First-principles data

ZrHfN$_2$ [No. 187] by r²SCAN+rVV10 -> volume 11.7 Å³ per atom
In3GaP4 [R3m] by DFT (PBE) -> volume 25.0 Å³ per atom
AuGa3 [Fm-3m] by PET-OMAD-S (machine-learned potential) -> volume 17.4 Å³ per atom
Sn$_2$GeSi [No. 160] by DFT (LDA) -> volume 26.9 Å³ per atom
NiSi2 [I4/mcm] by DFT (r2SCAN) -> volume 12.2 Å³ per atom [measured: NiSi2 (Fm-3m): volume = 13.17 Å³/atom (diffraction)]
trigonal tellurium, under 3 GPa by PET-OMat-S+D3(BJ) (machine-learned potential) -> volume 29.9 Å³ per atom [measured: Te (P3121) at ambient pressure: volume = 33.94 Å³/atom (diffraction)]
HgF [P63mc] by rev-vdW-DF2 -> volume 17.7 Å³ per atom [measured: HgF (I4/mmm): volume = 18.25 Å³/atom (diffraction)]
L12 NaPb$_3$ by DFT (PBEsol) -> volume 28.5 Å³ per atom [measured: volume = 28.93 Å³/atom (diffraction)]